Simulation summary

Formula & Symmetry & System & Theory & Remark & Result & lab value \\
\hline
Na$_{4}$ZnAs$_{2}$ & R-3m & - & hybrid DFT (HSE06) & - & calculated bandgap energy 1.17 eV & - \\
beta-MoB & Cmcm & +0.5% biaxial strain in the (010) plane & OFR2 & - & volume 10.3 Å³/atom & unstrained MoB (I41/amd): volume 10.23 Å³/atom (diffraction) \\
PbNbO$_{3}$ & Pm-3m & - & hybrid DFT (HSE06) & - & bulk elastic modulus 200 GPa & - \\
Ru2Co & C2/c & - & hybrid DFT (HSE06) & doubtful: the cell isn't fully relaxed & average DOS within approximately ±0.2 eV of the Fermi level 0.582 states/eV per atom; spin polarisation in the vicinity of the Fermi level -10.68 %; largest local spin magnetic moment μ$_{spin}$ 2.215 Bohr magnetons & - \\